Computed values

(100)-oriented ordered Mg0.5Zn0.5O surface (Pmn2_1), 6.6-Å-thick slab by PBE+D3 -> electron affinity 3.73 eV
(100)-oriented YSc2InN4 surface (I4/mmm), 4.6-Å-thick slab by r2SCAN -> electron affinity 2.08 eV
ordered GaTe0.125Se0.375S0.5, freestanding sheet by LDA (remark: doubtful) -> electron affinity 4.16 eV
TiO2(B) (C2/m), (100) surface, 5.8 Å film by BLYP -> electron affinity 4.19 eV; vs experiment: TiO2 (rutile, P42/mnm): electron affinity 4 eV
(001)-oriented rutile vanadium dioxide surface (P4_2/mnm), 7.0-Å-thick slab by PBEsol+U (remark: doubtful) -> electron affinity 5.11 eV
(0001)-oriented β-tin(IV) nitride surface, 8.6-Å-thick slab by PBEsol -> electron affinity 5.75 eV
(001)-oriented KVSe2 surface (C2/c), 7.8-Å-thick slab by PBEsol -> electron affinity 3.78 eV
gallium(II) telluride (R3m), freestanding sheet, 3 monolayers by LDA (remark: doubtful) -> electron affinity 4.46 eV
(001)-oriented NaCl-type cesium iodide surface, 3.8-Å-thick slab by PBE -> electron affinity 1.47 eV; vs experiment: CsI (Pm-3m): electron affinity 0.1 eV
(11-20)-oriented 2H-aluminium phosphide surface, 3.9-Å-thick slab by PBEsol -> electron affinity 3.86 eV
TiSnS4 (Imma), (110) surface, 5.0 Å film by HSE03 -> electron affinity 5.04 eV
(100)-oriented Li2MgZrO4 surface (I-4m2), 8.4-Å-thick slab by PBEsol -> electron affinity 1.52 eV
(010)-oriented ordered AlP0.4As0.4Sb0.2 surface (Imm2), 6.0-Å-thick slab by LAK -> electron affinity 4.89 eV
Ge3Si (P63mc), (10-10) surface, 6.8 Å film, hydrogen-capped by HSE06@PBE -> electron affinity 3.18 eV
K2Pb3C3O9F2 (P6_3/mmc), freestanding sheet, 1-layer-thick film by PBE+D3(BJ) -> electron affinity 1.87 eV
(10-10)-oriented Pb3S2Se surface (P-3m1), 11.0-Å-thick slab by HSE03 -> electron affinity 3.93 eV
(100)-oriented ordered AlSe0.5S0.5 surface (Pmn2_1), 9.4-Å-thick slab by r2SCAN -> electron affinity 4.09 eV
(11-20)-oriented Na3Cl2Br surface (P-6m2), 8.0-Å-thick slab by PBE -> electron affinity 2.37 eV
W4SeS7, neutral S vacancy (site 3 of 3) in a sheet, 36-atom cell by PBE (remark: doubtful) -> electron affinity 4.21 eV
(110)-oriented chalcopyrite copper indium sulfide surface, 7.9-Å-thick slab by PBE+D4 -> electron affinity 4.38 eV; vs experiment: CuInS2 (chalcopyrite, I-42d): electron affinity 4.04 eV
GaInAsBi (R3m), (11-20) surface, 8.9 Å film by PBEsol -> electron affinity 3.82 eV
(11-20)-oriented YAlN2 surface (R3m), 6.8-Å-thick slab by r2SCAN -> electron affinity 1.85 eV
TiWO5 (Pmn21), (100) surface, 9.5 Å film by revPBE -> electron affinity 5.05 eV
(010)-oriented monoclinic hafnium dioxide surface, 7.7-Å-thick slab by PBE (remark: doubtful: the cell's symmetry or starting geometry may have kept it from a lower structure) -> electron affinity 1.84 eV; vs experiment: HfO2 (phase not stated): electron affinity 2.7 eV
Al4P2AsSb (Cm), (010) surface, 10.1 Å film by HSE06@PBE -> electron affinity 4.28 eV
ordered Sn0.5Ge0.5BrI (P2/m), freestanding sheet, 3 monolayers by rVV10 -> electron affinity 4.45 eV
(11-20)-oriented ordered Ga0.25Al0.75As surface (P-3m1), 5.6-Å-thick slab by r2SCAN -> electron affinity 5.23 eV
gallia, thin film exposing the (100) face, thickness ≈ 12 Å, Al substituted for the outermost Ga by RPBE+D3 -> electron affinity 4.16 eV
tungsten disulphide (P6_3/mmc), freestanding sheet, 3 monolayers by LDA -> electron affinity 4.31 eV; vs experiment: WS2 (R3m): electron affinity 3.62 eV (film, 1 layer, inverse photoemission with UPS)
beta-PtI2 (P21/c), (001) surface, 13.4 Å film by PBEsol -> electron affinity 5.18 eV
(111)-oriented magnesium phosphide surface (Pn-3m), 6.9-Å-thick slab by revPBE+D3 -> electron affinity 2.33 eV
nickel dioxide, neutral Ni vacancy in a sheet, with -1.5% equibiaxial in-plane strain applied to a 36-atom cell by PBEsol+U -> electron affinity 8.09 eV